Crystal	Space group	System	measured	Theory	Remark	Result
MnFe2F9	C2/m	-	-	PBE+U	-	largest on-site spin moment 4.470 μ_B
Tl4FeF7	F-43m	-	-	r2SCAN	-	largest on-site spin moment 4.290 μ_B
Mn2ZrPbO6	R3	-	-	PBE	-	largest on-site spin moment 4.091 μ_B
alpha-strontium manganese trioxide	P63/mmc	-	SrMnO3 (Pm-3m): ordered moment 2.6 μB (for Mn, 77 K, neutron diffraction)	PBEsol	not the ground state	largest on-site spin moment 2.637 μ_B; energy relative to the C2221 phase 5.40 meV per atom
SrGd2Si2Se8	Cc	-	-	PBE+U	-	largest on-site spin moment 6.880 μ_B
La2CoRuO6	P21/c	-	-	PBE+U	-	largest on-site spin moment 2.630 μ_B
LaGdO2S	P3m1	-	-	LDA	-	largest on-site spin moment 6.879 μ_B
VOBrI	-	sheet, on the lattice of NbOBrI	-	PBE	-	largest on-site spin moment 1.044 μ_B